Simulation summary

1. YPt$_3$Ge (space group P4mm): PET-MAD-S 1.6 (machine-learned potential) wavenumber of the lowest-lying optical phonon at the Brillouin zone centre (negative if imaginary) 67.28 cm⁻¹
2. ordered AlP$_{0.6}$As$_{0.4}$ (space group Cm): r²SCAN atomic volume 21.4 Å^3/atom
3. 1T-tantalum(IV) selenide (space group P$\bar{3}$m1), uniaxially strained by -0.8% along [11$\bar{2}$0]: rVV10 D(E) averaged from about 0.2 eV below to about 0.2 eV above E$_F$ 0.545 states/eV per atom, average v$_F$ 5.016 10⁵ m/s, strain energy E$_s$ 0.524 meV/atom, uniaxial stress (+ tensile, − compressive) -0.961 GPa
4. Cs$_2$La$_2$SSe$_3$ (space group P3m1): r²SCAN static dielectric constant ε$_0$ 11.9
5. MgCdF4 (space group I41md): HSE (remark: doubtful: it includes the strain energy of another functional's geometry) ΔH$_{mix}$ relative to MgF$_2$ (P42/mnm) and CdF$_2$ (P42/mnm) 31.66 meV/atom
6. Sc$_4$PN$_3$ (space group Pm$\bar{3}$m): GGA-PBEsol atomic volume 13.0 Å^3/atom
7. perovskite KZnF3 (space group Pm-3m): DFT-LDA (remark: doubtful) direction-averaged hole mass m$_h$ (harmonic mean) 1.044 m0
8. Au2HgSiS3Te (space group Cm), +2.25% biaxial strain in the (001) plane: SCAN+rVV10 strain energy E$_s$ 1.718 meV/atom, avg. in-plane stress (+ = tension) 0.334 GPa
9. Zr$_6$CO$_5$ (space group P4/mmm): TM atomic volume 12.9 Å^3/atom
10. ThCr2Si2-type SrCo$_2$Si$_2$: GGA-PBEsol D(E) averaged from about 0.2 eV below to about 0.2 eV above E$_F$ 0.441 states/eV per atom
11. Pd2InAl (space group Fm-3m): DFT-LDA formation energy from the elements -0.67 eV per atom
12. Si4Ge3C (space group Cm): GGA-PBEsol computed band gap 0.00 eV
13. cadmium monosulfide (space group P4$_2$/mnm): PBEsol+D3 atomic volume 25.2 Å^3/atom [experiment: CdS (F-43m): volume = 24.81 Å³/atom (diffraction)]
14. germanium(IV) oxide (space group I4$_1$/amd): MACE-MPA-0 (machine-learned potential) (remark: without LO-TO splitting) highest-frequency Γ mode without LO–TO splitting 746 cm⁻¹ [experiment: GeO2 (rutile-type, P42/mnm): highest zone-centre phonon = 873 cm⁻¹ (300 K, micro-Raman spectroscopy)]
15. ZrRuCoGa (space group F$\bar{4}$3m): r2SCAN-L formation energy from the elements -0.50 eV per atom
16. RbYIn$_2$I$_6$ (space group R3): r2SCAN+SOC atomic volume 48.3 Å^3/atom
17. LiLaSTe (space group P3m1): WC computed smallest direct gap 2.714 eV
18. Mg2TeS (space group Cm): GGA-PBEsol mean high-frequency relative permittivity 5.085, direction-averaged n(0) 2.255
19. VNbN$_2$ (space group Pmm2): GGA-PBEsol formation energy from the elements -1.28 eV per atom
20. Rb2CdZnF6 (space group Fm-3m): GGA-PBEsol (remark: doubtful) direction-averaged hole mass m$_h$ (harmonic mean) 1.043 m0
21. Ba$_2$LaS$_3$ (space group P$\bar{3}$m1): r²SCAN formation energy from the elements -2.42 eV per atom
22. Nb$_5$VSn$_2$ (space group P$\bar{4}$m2): GGA-PBEsol formation energy from the elements -0.18 eV per atom
23. cubic rubidium tetrahydridoborate (space group F$\bar{4}$3m): HSE06+BSE electron–hole binding energy of the lowest direct excitonic state 1.484 eV, spectral position of the lowest-energy bright exciton 6.088 eV, n$_{BSE}$(589 nm) 1.666
24. In$_2$Ga$_4$AlP$_7$ (space group Imm2), uniaxially strained by -1% along [100]: r2SCAN+D3(BJ)-ATM computed band gap 1.70 eV
25. ordered P$_2$Se$_{0.25}$S$_{0.75}$ (space group Cm): r2SCAN+D3(BJ) atomic volume 19.9 Å^3/atom
26. Cu$_2$ZrTe$_3$ (space group C2/m), at a pressure of 6 GPa: DFT-LDA D(E) averaged from about 0.4 eV below to about 0.4 eV above E$_F$ 0.158 states/eV per atom
27. CaB$_2$C$_2$ (space group Pnnm): r²SCAN atomic volume 11.0 Å^3/atom
28. Sr2AgAuNi2Si4 (space group C222): r²SCAN wavenumber of the lowest-lying optical phonon at the Brillouin zone centre (negative if imaginary) 55.58 cm⁻¹
29. Ti$_6$As (space group P$\bar{3}$1m): r²SCAN ρ 4.635 g/cm3, nearest-neighbor distance averaged over all atoms 2.451 Å, lattice parameter a 5.274 Å, c-axis lattice parameter 5.386 Å, mean As-site bond distance (CN = 6) 2.451 Å
30. AgBa2TlI6 (space group R3): r²SCAN wavenumber of the lowest-lying optical phonon at the Brillouin zone centre (negative if imaginary) 27.64 cm⁻¹, mean high-frequency relative permittivity 3.886, direction-averaged n(0) 1.971, birefringence Δn (n$_e$ − n$_o$) -0.001
31. lanthanum yttriate (space group Imma): GW (G0W0 from HSE06) computed band gap 5.60 eV
32. WAl5 (space group R32), +3.6% uniaxial strain along [1-100]: PET-MAD-S 1.6 (machine-learned potential) (remark: without LO-TO splitting) highest-frequency Γ mode without LO–TO splitting 392 cm⁻¹